At the PBEsol+D3 level, SnGe2(001) surface (I41/amd) (hydrogen-terminated film, 18.0 Å thick) shows a density of electronic states g(E) within roughly 0.2 eV on either side of the Fermi level of 0.043 states/eV per atom.
According to DFT (PBEsol), a (11-20)-oriented slab of K2CuCoH6 (~11 Å thick, indexed on the ordered crystal's axes, outermost H replaced by Br) has a distance between the outermost atomic planes of 12.22 Å and a nearest-neighbour separation between a substitutional atom and the host film of 2.455 Å.
According to DFT (PBEsol), CoPtNi3Al3 (P4mm) has a B_0 of 198 GPa.
According to TM, W5Ag3(100) surface (Immm) (d_slab = 8.3 Å) has a WF of 4.20 eV.
At the HSE06+D3(BJ) level, a neutral Zn vacancy (site 2 of 3) in MgZnSe2 (P3m1) (36-atom cell) (remark: doubtful: the moment doesn't fit the electron count, so bands are partly filled on this k-mesh) shows a calculated largest E_g near the Fermi energy of 2.172 eV, a calculated energy gap between occupied and unoccupied states of 0.000 eV, a total magnetization of the cell of 1 μB and a largest local spin magnetic moment μ_spin of 0.411 μB.
According to r2SCAN meta-GGA, a Cd-on-Zn substitution (Cd_{Zn}) in MgZnSn (Cmc21) (1 in every 8 substituted) has a substitution energy of 0.23 eV.
At the SOGGA level, In4GaN5(100) surface (Imm2) (d_slab = 5.2 Å) (remark: doubtful: it includes the strain energy of another functional's geometry) shows a surface formation energy of 1.56 J/m^2.
At the DFT (PBEsol) level, a neutral Au-on-Ir antisite (site 1 of 3) in Ir5AuZn6 (Immm) (24-atom cell, from the pure elements) shows an energy of formation of -0.48 eV.
At the r2SCAN+rVV10 level, ScHfCoZn(110) surface (P4mm) (d_slab = 6.7 Å) (remark: doubtful: it includes the strain energy of another functional's geometry) shows a surface formation energy of 1.99 J/m^2.
At the HISS level, a Cd-on-Zn substitution (Cd_{Zn}) (site 3 of 3) in Sr2Pd4Zn5 (Fmmm) (1 in every 15 substituted) shows a density of electronic states g(E) within roughly 0.4 eV on either side of the Fermi level of 0.285 states/eV per atom.
According to DFT (PBEsol), RhPt3Sb8(0001) surface (R-3) (d_slab = 7.4 Å) has a surface formation energy of 1.13 J/m^2.
At the DFT (PBEsol) level, Sr2Pt2Al3 (C2/m) (remark: without LO-TO splitting) shows an ω_max(Γ) of 327 cm⁻¹.
At the HSE06 hybrid DFT level, MgSc6Sn (P-6m2) shows an atomic volume of 23.7 Å3/atom.
According to DFT (PBEsol), a (001) film of AgNiO2 (about 7 Å thick (on the ordered crystal's own axes), with Na for the outermost Ag) has a WF of 4.01 eV.
At the DFT (PBEsol) level, La2Au2Al (P4/mbm) shows a formation energy per atom of -0.69 eV/atom.
At the r2SCAN meta-GGA level, a neutral Mg monovacancy (V_{Mg}) in MgSc2RuC (P4/mmm) (30-atom host supercell) shows an average displacement of first-nearest-neighbor atoms away from the defect site of -0.092 Å and a maximum host-atom displacement of 0.150 Å.
At the HSE06 hybrid DFT level, TaVMo8Si6 (C2) shows a density of electronic states g(E) within roughly 0.4 eV on either side of the Fermi level of 0.481 states/eV per atom.
According to r2SCAN meta-GGA, ZrNi2Si2 (P4/nmm) has a formation energy per atom of -0.84 eV/atom.
At the DFT (PBEsol) level, a Ru-on-Cu substitution (Ru_{Cu}) in stannite Cu2ZnSnSe4 (1 in every 8 substituted) (remark: doubtful: the moment doesn't fit the electron count, so bands are partly filled on this k-mesh) shows a total magnetization of the cell of 1.889 μB and a largest local spin magnetic moment μ_spin of 0.982 μB.
According to r2SCAN meta-GGA, LaAgSb2 (P4/nmm) has a length of lattice vector a of 4.405 Å and a length of lattice vector c of 11.06 Å. In the lab, it shows a = 4.394, c = 10.868 Å (tetragonal layered, single crystal, 240 K, single-crystal X-ray diffraction).
According to optB86b-vdW, NiAl4(110) surface (I4/mmm) (d_slab = 3.9 Å) (remark: doubtful: it includes the strain energy of another functional's geometry) has a surface formation energy of 1.47 J/m^2.
At the r2SCAN+SOC level, Sr8RhAu2 (C2/m) shows a density of electronic states g(E) within roughly 0.4 eV on either side of the Fermi level of 0.669 states/eV per atom.
At the r2SCAN meta-GGA level, Se substituting for S in La8P3NS3 (R-3m) (1 in 6) shows a substitution energy of 0.43 eV.
At the HSEsol level, the (11-20) surface of GaAl3BAs5 (R3m) (7.8 Å film) (remark: doubtful: it includes the strain energy of another functional's geometry) shows a surface formation energy of 0.71 J/m^2.